compound	symmetry	system	theory	remark	result	experiment
hexagonal niobium iron antimonide Nb6FeSb2	P-62m	on the lattice of Nb6FeBi2	r2SCAN	-	computed band gap E_g 0.00 eV	-
GdAgOSe	P4/nmm	-	TASK	-	total magnetic moment per atom 1.75 μB/atom	-
monoclinic Cu2HgSnS2Se2	C2	-	r2SCAN	-	computed band gap E_g 0.00 eV	-
tetragonal KGaGeO4	I-4	-2% uniaxial strain along [110]	CHGNet 0.3.0 (machine-learned potential)	-	strain energy per atom 0.940 meV atom⁻¹; uniaxial stress (+ tensile, − compressive) -0.875 GPa	-
hexagonal intermetallic Sc6NiPt3Cu6	P-6	at 1.5 GPa	PET-OMAD-S (machine-learned potential)	-	average volume per atom 16.1 Å³/atom	-
rhombohedral tantalum tungsten titanium carbide TaWTi3C5	R3m	on the lattice of ZrWTi3C5	r2SCAN	-	average nearest-neighbour interatomic distance 2.201 angstrom; average distance from the Ta site to its 6 nearest neighbors 2.225 angstrom	-
rhombohedral SbNiF6	R-3	at 1.5 GPa	LDA (VWN)	-	total magnetic moment per atom 0.16 μB/atom	-
Ag2Sb2MnSe6	C2/m	-	r²SCAN+rVV10	-	total magnetic moment per atom 0.38 μB/atom	-
monoclinic gold chloride AuCl3	P21/c	+1% biaxial strain in the (001) plane	GLLB-SC	-	computed band gap E_g 2.60 eV	-
hexagonal La2O3	P-3m1	+1.5% shear strain between [1-100] and [0001]	HSE06	-	computed band gap E_g 5.26 eV	unstrained La2O3 (P-3m1): band gap = 5.4 eV (single crystal, optical absorption edge)
tetragonal K3SiH7	P4/mbm	-	vdW-DF	doubtful: it includes the strain energy of another functional's geometry	enthalpy of formation -0.32 eV atom⁻¹	-
monoclinic ordered In0.6Al0.4P	C2/m	-1.2% biaxial strain in the (001) plane	r2SCAN	-	DOS within ~0.2 eV of E_F 0.379 states/eV per atom; strain energy per atom 3.146 meV atom⁻¹; mean in-plane stress (negative in compression) -2.215 GPa	-
hexagonal yttrium silver silicide YAgSi	P63/mmc	-	PET-OMat-S (machine-learned potential)	without LO-TO splitting	highest Γ-point phonon frequency 299 cm⁻¹	-
Li3SbTe4	Cmmm	-	r²SCAN-L	-	computed band gap E_g 0.00 eV	-
orthorhombic La4Sc4Ge4CN	Cmmm	+2.4% uniaxial strain along [100]	PBEsol	-	DOS within ~0.4 eV of E_F 0.504 states/eV per atom; strain energy per atom 6.740 meV atom⁻¹; uniaxial stress (+ tensile, − compressive) 4.181 GPa	-
triclinic AgAlGeS4	P1	-	LDA	doubtful: it includes the strain energy of another functional's geometry	enthalpy of formation -0.55 eV atom⁻¹	-
triclinic C14H10N4	P-1	-	LDA	doubtful: it includes the strain energy of another functional's geometry	enthalpy of formation 0.05 eV atom⁻¹	-
orthorhombic niobium molybdenum sulfide NbMo3S8	Imm2	-	optB88-vdW	doubtful: it includes the strain energy of another functional's geometry	enthalpy of formation -1.10 eV atom⁻¹	-
trigonal intermetallic Mn2Fe5Co	P3m1	-	MEAM (force field)	-	incompressibility 170 GPa	-
monoclinic strontium lead telluride SrPb5Te6	C2/m	-	PBEsol	-	conduction-band effective mass 0.14 m_e	-
rhombohedral Ga2AlB2As5	R3m	-	r2SCAN	-	lattice parameter a 3.769 angstrom; c lattice constant 93.24 angstrom; D_calc 4.888 g/cm3; average nearest-neighbour interatomic distance 2.239 angstrom	-
WPtS2Se2	Cm	-	BEEF-vdW	doubtful: it includes the strain energy of another functional's geometry	enthalpy of formation -0.26 eV atom⁻¹	-
orthorhombic intermetallic FeSnPb	Ima2	on the lattice of RuSnPb	PBEsol+DMFT	-	largest long-lived d-shell local moment in the paramagnetic state 1.624 μB; maximum instantaneous local moment of a d shell 2.231 μB; mass enhancement m*/m 3.580	-
orthorhombic lanthanum platinum oxide La4PtO8	Cmmm	-	M06-HF	-	computed minimum direct band gap 10.19 eV	-